r²SCAN predicts that Ni4Mo3WSe16 (No. 5) has an average volume per atom of 19.2 Å^3/atom.
r²SCAN predicts that hexagonal WSi2 (No. 180) ([0001] axis strained uniaxially by +2%) has a reflectivity at 589 nm of 56.28 %, a n(589 nm) of 6.108, an Im(ñ) at 589 nm of 2.315, a n(193 nm) of 2.508 and an Im(ñ) at 193 nm of 3.431. In the lab, unstrained WSi2 (C11b, I4/mmm) shows a refractive index of 1.159 (single crystal, at 193.7 nm, in the basal plane, reflectivity and ellipsometry).
SevenNet-l3i5 (machine-learned potential) gives Cu4Mg2SiGeS8 (No. 38) an average volume per atom of 19.3 Å^3/atom.
PET-OMat-S (machine-learned potential) gives Ta4V6GaSi (P-3m1) a formation energy from the elements of -0.26 eV per atom.
r²SCAN predicts that Ga5C3N (P63mc) has a theoretical density of 6.018 g/cm3, an average nearest-neighbor distance ⟨dNN⟩ of 1.972 angstrom, an a-axis lattice constant of 3.338 angstrom and a length of lattice vector c of 22.80 angstrom.
MACE-MPA-0 (machine-learned potential) predicts that Fe5Mn3 (No. 139) has a K0 of 107 GPa.
r²SCAN predicts that Mg4CuGa (I422) (at 8 GPa) has a reflectivity at 589 nm of 77.84 %, a n(589 nm) of 1.919, an Im(ñ) at 589 nm of 5.111, a n(193 nm) of 0.400 and an Im(ñ) at 193 nm of 1.771.
r²SCAN gives Ga4Al4P5As3 (No. 25) (at 8 GPa) a median ħω of optical transitions of 5.134 eV.
MS-PBEl predicts that Mn2Pd3Al (No. 99) (spins antiparallel between neighbouring (101) planes) has a net magnetization of 0.00 μB per atom.
PET-OMat-S (machine-learned potential) gives Mg4Ge4Te3SSe4 (No. 1) a minimum optical phonon frequency ω_min at the Γ point (imaginary modes negative) of 48.28 cm⁻¹.
LDA predicts that Ca2SrCuO4 (No. 65) has an average volume per atom of 13.5 Å^3/atom.
r²SCAN predicts that KSeO4 (No. 2) (remark: without LO-TO splitting) has a highest Γ-point phonon frequency of 954 cm⁻¹.
PBEsol predicts that Zn3N2 (No. 139) (keeping the Mn3N2 lattice) has a theoretical energy band gap of 0.00 eV. When Zn3N2 (cubic anti-bixbyite, Ia-3) is measured, the optical gap is 1.31 eV (film, optical transmittance and reflectance).
r²SCAN gives Pb3Zn2STe4 (No. 160) (at 6 GPa) an a-axis lattice constant of 4.147 angstrom, a length of lattice vector c of 51.97 angstrom, a theoretical density of 8.332 g/cm3, an average nearest-neighbor distance ⟨dNN⟩ of 2.881 angstrom, a minimum first-shell distance around Zn of 2.723 angstrom and a maximum first-shell bond length around zinc of 2.846 angstrom.
LDA predicts that InB2NSb2 (No. 156) (keeping the GaB2NSb2 lattice) has an electronic density of states near the Fermi level (within about 0.2 eV) of 0.069 states/eV per atom.
HSE06 gives Sr2Au6Sn (Fm-3m) an electronic density of states near the Fermi level (within about 0.2 eV) of 0.330 states/eV per atom.